First-principles data

Mg2ZnO3 (I4/mmm), -1% biaxial strain in the (100) plane | HSE06@PBE | computed smallest direct gap 5.162 eV
ZnGa2SnO6 (R3), +2% uniaxial strain along [11-20] | DSH | computed smallest direct gap 4.721 eV
C10H4Bi2S2 (P21/c), +2% biaxial strain in the (001) plane, other dimensions held | HSE06+D3(BJ) (remark: doubtful) | computed smallest direct gap 0.752 eV
trigonal Ga5Al3Se7S (P3m1), +4.5% [11-20]/[0001] shear strain | r2SCAN+D3(BJ) | computed smallest direct gap 1.227 eV
rhombohedral Na2ZnSnCl6 (R3), lattice fixed to that of Na2CdSnCl6 | GW (G0W0 from HSE06) | computed smallest direct gap 5.367 eV
chalcopyrite copper aluminum diselenide | PBEsol | computed smallest direct gap 0.949 eV; vs lab value: band gap 2.65 eV
tetragonal LiCd2InSe4 (I-42m), +3% equibiaxial strain in (001), other strain components zero | vdW-DF | computed smallest direct gap 1.170 eV
triclinic SnTeS4 (P-1) | r2SCAN+D3(BJ) | computed smallest direct gap 1.115 eV
rorisite (CaFCl) | LDA | computed smallest direct gap 5.446 eV
rhombohedral TiSHCl (R3m), +1.6% equibiaxial strain in (0001), other strain components zero | LDA (VWN) | computed smallest direct gap 1.264 eV
orthorhombic C2N2Se3 (Pnma) | HLE17 | computed smallest direct gap 2.261 eV
hexagonal LuVN2 (P63/mmc), lattice fixed to that of LuNbN2 | HSE06 | computed smallest direct gap 0.748 eV